Zn₂SnO₄ (No. 55), +1% biaxial strain in the (001) plane; LAK; computed direct band gap: 2.162 eV
Cs2SnICl5 (I4mm); HSE06@PBE; computed direct band gap: 2.649 eV
Ge₂N₂O (No. 36); mBJ; computed direct band gap: 4.415 eV
In₂AlN₃ (No. 44); GLLB-SC; computed direct band gap: 1.428 eV
W₂MoSi₆ (No. 21), +0.8% biaxial strain in the (100) plane; r²SCANh; computed direct band gap: 1.076 eV
InScAl₄N₆ (No. 156); LDA; computed direct band gap: 1.720 eV
ordered Hf₀.₂₅Zr₀.₇₅O₂ (No. 166), at 7.5 GPa; r2SCAN; computed direct band gap: 4.259 eV
Sc₂InGaB₂N₆ (No. 5); PBE; computed direct band gap: 1.952 eV
SnWO₅ (No. 6); PBEsol; computed direct band gap: 0.874 eV
ilmenite-type ZnTiO₃ (No. 148); HSE06; computed direct band gap: 4.772 eV; vs measured: band gap = 3.1 eV
ordered WS₁.₅Se₀.₅, two-dimensional (2D) nanosheet; HSEsol; computed direct band gap: 2.352 eV
wurtzite BN, -1.5% biaxial strain in the (0001) plane; AM05; computed direct band gap: 8.184 eV; vs measured: BN (hexagonal (layered), P63/mmc): smallest direct gap = 6.42 eV (film, 300 K, photocurrent excitation spectroscopy)